Computed values

PBEsol gives Ti3Nb2Cr3N8 (Pm) (+3.6% biaxial strain in the (010) plane) a V/N of 9.7 Å3/atom. Tersoff (force field) gives GeSi3 (Imm2) (+1.5% biaxial strain in the (010) plane) a lowest zone-centre optic mode frequency (negative when imaginary) of 129.5 cm⁻¹. optB88-vdW predicts that Ti12In2TlSn (P-6m2) has a calculated band gap of 0.00 eV. PET-OMAD-S+D3(BJ) (machine-learned potential) gives tetragonal PbBi2Nb2O9 (4 GPa) a V/N of 12.7 Å3/atom. When PbBi2Nb2O9 (I4/mmm) at ambient pressure is measured, the volume is 13.78 Å³/atom (diffraction). PET-OMat-S (machine-learned potential) gives PdPtNi6 (P4/mmm) (sheared by +3.38% between the [001] and [110] axes) an E_strained − E_unstrained of 4.867 meV atom⁻¹ and a σ_shear of 3.836 GPa. PBE predicts that Cr3FeO6 (R3) (-3% biaxial strain in the (0001) plane, other dimensions held) (remark: doubtful) has an E_strained − E_unstrained of 26.79 meV atom⁻¹. PET-OMat-S (machine-learned potential) predicts that elpasolite Cs2LiYCl6 (Fm-3m) has a V/N of 29.9 Å3/atom. Experiment gives it a volume of 28.82 Å³/atom (diffraction). PET-MAD-S 1.6 (machine-learned potential) gives Al7N4P3 (R3m) a ΔHf of -0.91 eV per atom. PBE0@PBE predicts that InGaAl2O6 (Cm) ((010) in-plane biaxial strain of +4.5%) has a calculated band gap of 4.57 eV. PET-OMAD-S (machine-learned potential) gives ordered In0.5Al0.5Bi (Pmmm) (sheared by +3.6% between the [001] and [100] axes) an E_strained − E_unstrained of 1.903 meV atom⁻¹ and a σ_shear of 0.639 GPa. TPSS predicts that HfNb5CN5 (P3m1) (12 GPa) has a DOS near EF (about ±0.4 eV) of 0.391 states/eV per atom. HSEsol predicts that HfZr2TiSe8 (Amm2) has a calculated band gap of 0.99 eV.